At the r²SCANh level, Ga3AlAs3Sb (R3m) (+2.4% shear strain between [0001] and [1-100]) shows a calculated smallest direct gap of 0.780 eV.
According to vdW-DF3-opt1, Mg2CdZnTeSe3 (Pmm2) has a ΔH_mix relative to Mg2CdZnTe4 (Pmm2) and Mg2CdZnSe4 (Pmm2) of 6.579 meV per atom.
At the PBEsol level, Hf3C2N (P-3m1, No. 164) (sheared by +3.6% between the [0001] and [1-100] axes) (remark: without LO-TO splitting) shows a maximum zone-center phonon frequency (no LO-TO splitting) of 669 cm^-1.
At the HSE06 level, MgLa2TiO6 (R-3) shows a calculated band gap Eg of 5.04 eV.
According to MS0, ordered Sn0.5Ge0.5 (P-6m2, No. 187) (under uniaxial strain of +1.5% in the [0001] direction) has a calculated band gap Eg of 0.00 eV.
According to r2SCAN, ordered ZrSi0.75Ge0.25 (Pm, No. 6) has a mean separation ⟨d⟩ between silicon and its 9 closest neighbors of 2.729 angstrom and a mean separation ⟨d⟩ between germanium and its 9 closest neighbors of 2.758 angstrom.
According to r2SCAN, MgAl2O4 (Cmcm) (-0.5% uniaxial strain along [001]) has a volume of 8.5 Å³ per atom. Experimentally, unstrained MgAl2O4 (Fd-3m) has a volume of 9.87 Å³/atom (diffraction).
At the r²SCAN+D4 level, Ba2Ag2O3 (C2/m, No. 12) (remark: doubtful: it includes the strain energy of another functional's geometry) shows a formation energy from the elements of -1.67 eV atom⁻¹.
At the PET-OMAD-S (machine-learned potential) level, AuCa (Cmcm, No. 63) shows a lowest zone-center optical phonon frequency (negative if imaginary) of 42.60 cm^-1.
At the PBEsol level, CaWO4 (I41/a) (at 12 GPa) shows a lowest zone-center optical phonon frequency (negative if imaginary) of 70.70 cm^-1.
According to LDA, α-Li2O (under uniaxial strain of +0.8% in the [110] direction) has a total energy per atom referenced to zero strain of 0.171 meV per atom and a σ_uniaxial (tensile > 0) of 1.397 GPa.
According to PBEsol, MgZn5S6 (P3m1, No. 156) has a total (electronic + ionic) dielectric constant of 8.6.
At the r2SCAN level, RbCs4AuP2 (R-3m, No. 166) shows a me* of 0.51 m0.
According to PET-MAD-S 1.6+D3(BJ) (machine-learned potential), ordered ZnS0.5Se0.25Te0.25 (Pm, No. 6) (under uniaxial strain of +1.6% in the [100] direction) has a volume of 22.3 Å³ per atom.
At the HSE06 level, Gd3ScN (Pm-3m) shows a single-crystal elastic constant C44 of 49.87 GPa, a highest spin magnetic moment among all atomic sites of 7.226 Bohr magnetons, a Poisson's ratio (Voigt–Reuss–Hill average) of 0.272, a polycrystalline P-wave velocity of 4.076 km/s, an isotropic aggregate VS of 2.280 km/s and a Debye temperature derived from elastic moduli of 258.9 K.
At the vdW-DF3-opt2 level, BaLaAg2Sb2 (P-3m1, No. 164) shows a D(E) averaged from about 0.2 eV below to about 0.2 eV above EF of 0.582 states/eV per atom.
At the PBEsol level, CaCd2Zn2Se5 (R3m, No. 160) (remark: doubtful) shows a relative permittivity εr (electronic contribution, averaged over directions) of 6.995 and a polarization-averaged long-wavelength refractive index of 2.645.
According to PBEsol, VMo (Imma) has a lowest zone-center optical phonon frequency (negative if imaginary) of 203.7 cm^-1, a λep of 0.290 and an electron mean free path at 300 K of 10.94 nm.
At the evGW@r²SCAN level, ordered Ga0.2Al0.8P0.4As0.6 (R3m, No. 160) shows a calculated band gap Eg of 1.94 eV.
At the PBEsol level, Nowotny–Juza LiMgAs shows an average κL at 300 K of 9.842 W/(m K) and an average lattice thermal conductivity of the isotopically pure crystal at 300 K of 10.03 W/(m K).
At the PBEsol level, Ba2Sn3O8 (C2/m, No. 12) shows a bulk modulus K of 103 GPa.
According to PBEsol, BaNi2Si (Pmmn, No. 59) has a lowest zone-center optical phonon frequency (negative if imaginary) of 52.43 cm^-1.
At the r2SCAN level, NbMoSi2 (Imm2, No. 44) shows an electrical resistivity at 300 K of 47.7 μΩ·cm.
According to HSE06, Ba2CuO3 (Immm, No. 71) has a volume of 17.0 Å³ per atom.
At the HSE06 level, AgNiO2 (C2/m, No. 12) shows a volume of 10.6 Å³ per atom. When AgNiO2 (R-3m) is measured, the volume is 11.45 Å³/atom (diffraction).
At the r2SCAN level, Sc2Ni2Ge (Immm, No. 71) ((010) in-plane biaxial strain of +1%) shows a lowest zone-center optical phonon frequency (negative if imaginary) of 119.9 cm^-1.
At the SevenNet-l3i5 (machine-learned potential) level, ZrPbO4 (I-4m2) shows a bulk modulus K of 138 GPa.
According to r2SCAN, SiC (Imm2, No. 44) has a formation energy from the elements of 0.36 eV atom⁻¹. In the lab, SiC (3C, F-43m) shows a formation enthalpy of -62.7 kJ/mol, or -0.325 eV/atom (298 K).
At the AK13 level, Ba5Bi2OTe (P4/mmm, No. 123) shows a directional harmonic mean hole mass ⟨1/mh*⟩⁻¹ of 0.376 m0.
According to r2SCAN, Sr2TiO3F2 (P4/nmm, No. 129) has a calculated smallest direct gap of 3.476 eV.
According to HSE06, Ga2AlAs3 (Pmm2, No. 25) has a calculated smallest direct gap of 1.750 eV.
At the r2SCAN level, CoGe2 (Fm-3m, No. 225) shows a D(E) averaged from about 0.2 eV below to about 0.2 eV above EF of 0.437 states/eV per atom, an average Fermi velocity of 6.250 10⁵ m/s, an orientationally averaged unscreened plasma frequency of 5.718 eV, an orientationally averaged ρλ figure of merit of 10.09 10⁻¹⁶ Ω m² and an energy relative to the I4/mcm phase of -68.02 meV per atom.